Formula & Space group & experiment & Functional & Remark & Result \\
\hline
rhombohedral B5N2PAs2 & No. 160 & - & HSEsol & doubtful & computed E_g (direct) 0.732 eV \\
hexagonal AgLi2As & No. 194 & - & r2SCAN+SOC & - & V/N 17.0 Å^3/atom \\
tetragonal RhLaGe & No. 129 & - & PET-OMat-S (machine-learned potential) & - & arithmetic mean of the Voigt and Reuss shear moduli 35.50 GPa; Hill Young's modulus E_H 90.59 GPa; C11 142.7 GPa; C12 52.43 GPa; C13 40.15 GPa; C33 82.08 GPa \\
orthorhombic Ga3NAs2 & No. 44 & - & HSE & - & computed VBM–CBM gap 0.00 eV \\
tetragonal ZnNiCo2N & No. 123 & - & GGA-PBEsol & - & net magnetic moment μ 0.24 μB/atom \\
monoclinic SnZrO4 & No. 12 & - & PET-OMat-S+D3(BJ) (machine-learned potential) & - & maximum zone-centre vibrational frequency of the computational cell 833.5 cm⁻¹; mixing energy relative to SnO2 and ZrO2 in the C2/m structure -13.90 meV per atom \\
PdCuAsO & P4/nmm & - & HSE & - & V/N 17.1 Å^3/atom \\
tetragonal SrGeN2 & No. 122 & - & GGA-PBEsol & - & effective mass of electrons 0.28 m₀ \\
tetragonal PtLaMgGe2 & No. 119 & - & PET-OMat-S (machine-learned potential) & - & ΔE_f -0.82 eV atom⁻¹ \\
tetragonal AlCd2AgSe4 & No. 121 & - & GGA-PBEsol & - & harmonic mean of the directional hole effective masses 0.280 m₀; arithmetic mean of the Voigt and Reuss shear moduli 16.82 GPa; Hill Young's modulus E_H 45.90 GPa; C11 71.39 GPa; C12 49.85 GPa \\
hexagonal Ag2Ba & No. 191 & Ag2Ba (Imma): volume 27.99 Å³/atom (293 K, diffraction) & r2SCAN+SOC & - & V/N 29.8 Å^3/atom \\
trigonal GaB2NP2 & No. 156 & - & PET-MAD-S 1.6 (machine-learned potential) & - & arithmetic mean of the Voigt and Reuss shear moduli 130.3 GPa; Hill Young's modulus E_H 308.9 GPa; C11 362.9 GPa; C12 68.73 GPa; C13 50.64 GPa; C33 408.6 GPa \\